First-principles data

DFT-PBEsol gives HfCoPtSi2 [I-4m2] an E_form of -0.82 eV/atom.
PET-OMAD-S (machine-learned potential) predicts that Ta2Nb2AsBi3 [C2] (remark: without LO-TO splitting) has a highest Γ-point phonon frequency of 241 cm-1.
DFT-r2SCAN gives ZnSe (biaxially strained by +1.5% in the (001) plane) a cell volume per atom of 22.8 Å³/atom. Measurements on unstrained ZnSe (F-43m) find a volume of 22.55 Å³/atom (diffraction).
DFT-r2SCAN gives KNaTa2Se6 [P4/mmm] a cell volume per atom of 26.1 Å³/atom.
DFT-r2SCAN predicts that FeB-type YPt (-2.4% axial strain in the [001] direction) has a cell parameter a of 7.108 Å, a b lattice parameter of 4.552 Å, a c-axis length of 5.430 Å, a crystallographic density Dx of 10.74 g/cm³, a nearest-neighbor distance averaged over all atoms of 2.839 Å and a shortest Pt–X distance (X in the first shell) of 2.839 Å.
HSE06@PBE gives SrLaGaO4 [I4mm] (-1.5% biaxial strain in (100), no Poisson relaxation) a calculated lowest direct bandgap of 5.446 eV.
DFT (LDA) predicts that Mn3S4 [Fd-3m] (remark: not the ground state; doubtful) has an E_form of -0.71 eV/atom.
DFT-PBEsol gives CuPt7 [Fm-3m] (+1% [110] uniaxial strain, lateral dimensions fixed) a nearest-neighbor distance averaged over all atoms of 2.746 Å, a shortest Pt–X distance (X in the first shell) of 2.746 Å and a longest Pt bond length in the first coordination shell of 2.774 Å.